{"formula": "Hg2SnCl6", "sg": "C2/m", "xc": "r²SCAN+rVV10", "volume [Å³ per atom]": 26.6}
{"formula": "BaBi2S4", "sg": "Pnma", "xc": "r2SCAN meta-GGA", "volume [Å³ per atom]": 27.5}
{"formula": "Ca2PI", "sg": "R-3m", "xc": "r2SCAN meta-GGA", "volume [Å³ per atom]": 29.8, "experimental value": "volume 29.75 Å³/atom (diffraction)"}
{"formula": "Sr3Cu2S2F4", "sg": "I4/mmm", "xc": "optB86b-vdW", "volume [Å³ per atom]": 16.5}
{"formula": "LiSr2PdH5", "sg": "Pmmm", "xc": "r2SCAN meta-GGA", "volume [Å³ per atom]": 12.5}
{"formula": "LiBa2NiN2", "sg": "Pmmm", "xc": "r2SCAN meta-GGA", "volume [Å³ per atom]": 19.7}
{"formula": "MoRuGe", "sg": "Pnma", "case": "nonmagnetic calculation", "xc": "r2SCAN meta-GGA", "volume [Å³ per atom]": 14.7}
{"formula": "indium selenochloride (InSeCl)", "sg": "P21/m", "xc": "r²SCAN+rVV10", "volume [Å³ per atom]": 26.9}
{"formula": "Pb2ZnO2I2", "sg": "C2/m", "xc": "r²SCAN+rVV10", "volume [Å³ per atom]": 23.9}
{"formula": "In2ZrBr3Cl3", "sg": "Cm", "xc": "r²SCAN+rVV10", "volume [Å³ per atom]": 29.3}
{"formula": "Ti2CS", "sg": "P63/mmc", "xc": "r2SCAN meta-GGA", "volume [Å³ per atom]": 12.5, "experimental value": "volume 12.49 Å³/atom (diffraction)"}
{"formula": "scandium oxide bromide (ScOBr)", "sg": "Pmmn", "xc": "r2SCAN meta-GGA", "volume [Å³ per atom]": 21.0, "experimental value": "volume 20.36 Å³/atom (293 K, diffraction)"}
{"formula": "Cs2TlI3", "sg": "P-3m1", "xc": "r2SCAN meta-GGA", "volume [Å³ per atom]": 45.3}
{"formula": "CaPd2H", "sg": "I4/mmm", "xc": "r2SCAN meta-GGA", "volume [Å³ per atom]": 15.0}
{"formula": "SrPbO3", "sg": "Cmcm", "xc": "r2SCAN meta-GGA", "volume [Å³ per atom]": 14.5, "experimental value": "SrPbO3 (Pnma): volume 14.54 Å³/atom (diffraction)"}
{"formula": "Th3Pt3Sb4", "sg": "I-43d", "xc": "r2SCAN meta-GGA", "volume [Å³ per atom]": 24.5}
{"formula": "Ba2HfSe4", "sg": "I4/mmm", "xc": "r2SCAN meta-GGA", "volume [Å³ per atom]": 31.3}
{"formula": "YBe5", "sg": "P6/mmm", "xc": "r2SCAN meta-GGA", "volume [Å³ per atom]": 11.7}
{"formula": "HfP2S6", "sg": "Fdd2", "xc": "r²SCAN+rVV10", "volume [Å³ per atom]": 26.1}
{"formula": "valentinite (diantimony trioxide)", "xc": "HSE06+D3", "volume [Å³ per atom]": 15.8, "experimental value": "volume 16.56 Å³/atom (diffraction)"}
{"formula": "ScNb2As", "sg": "Cmcm", "xc": "r2SCAN meta-GGA", "volume [Å³ per atom]": 18.4}
{"formula": "Cs2TlBiF6", "sg": "Fm-3m", "xc": "HSE06 hybrid DFT", "volume [Å³ per atom]": 24.2, "experimental value": "volume 23.01 Å³/atom (diffraction)"}
{"formula": "CsAuH2", "sg": "I4/mcm", "xc": "r²SCAN+rVV10", "volume [Å³ per atom]": 21.4}
{"formula": "InTaS2", "sg": "P63/mmc", "xc": "r2SCAN meta-GGA", "volume [Å³ per atom]": 21.0}
{"formula": "KBeSb", "sg": "P4/nmm", "xc": "HSE06 hybrid DFT", "volume [Å³ per atom]": 25.7}
{"formula": "YMgSn", "sg": "I4/mmm", "xc": "r2SCAN meta-GGA", "volume [Å³ per atom]": 25.6}
{"formula": "CsBiO2", "sg": "C2/c", "xc": "r2SCAN meta-GGA", "volume [Å³ per atom]": 24.6}
{"formula": "ScZrCu2", "sg": "Fm-3m", "xc": "r2SCAN meta-GGA", "volume [Å³ per atom]": 17.1}
{"formula": "RaPd2As", "sg": "P4/nmm", "xc": "r2SCAN meta-GGA", "volume [Å³ per atom]": 25.4}
{"formula": "Li3BiBrCl5", "sg": "P1", "xc": "DFT (PBEsol)", "volume [Å³ per atom]": 22.4}
{"formula": "GaHfF7", "sg": "Cmme", "xc": "r2SCAN meta-GGA", "volume [Å³ per atom]": 11.8}
{"formula": "zinc-blende mercuric selenide", "xc": "r²SCAN+rVV10", "volume [Å³ per atom]": 29.0, "experimental value": "volume 27.98 Å³/atom (diffraction)"}